hexagonal ZrN (P63/mmc)
functional: MACE-MPA-0 (machine-learned potential)
bulk modulus: 226 GPa
experimental value: ZrN (Fm-3m): bulk modulus 248 GPa

Pt3Al4 (C2/m)
functional: PBE
average distance d_avg from Pt to the 8 nearest atoms: 2.643 Å

orthorhombic MgCd2ZnS4 (Amm2)
functional: MACE-MPA-0 (machine-learned potential)
bulk modulus: 50 GPa

cubic CsI (110) (Fm-3m), slab thickness = 8.3 Å
functional: PBEsol
theoretical min. direct gap: 3.330 eV
experimental value: bulk CsI (Pm-3m): band gap 6.14 eV (9 K, three-photon spectroscopy)

trigonal RhPtO4 (P3m1), substitutional phosphorus on the oxygen site (site 2 of 4), substitution level 1/16
functional: PBE+D3(BJ)
substitution energy: 1.70 eV

monoclinic P2SeS2 (Cm)
functional: PBE+D3(BJ)
remark: doubtful: the cell and its end members may not have kept one structure
P2Se3–P2S3 mixing energy (C2/m endmembers as reference): 10.68 meV atom⁻¹

orthorhombic GaAlNAs (Pmc21)
functional: PBE
lattice parameter a: 3.567 Å
cell parameter along the b axis: 6.263 Å
unit-cell parameter c: 5.878 Å

hexagonal AuAg3 (P63/mmc)
functional: PBEsol
volume per atom: 16.7 Å3/atom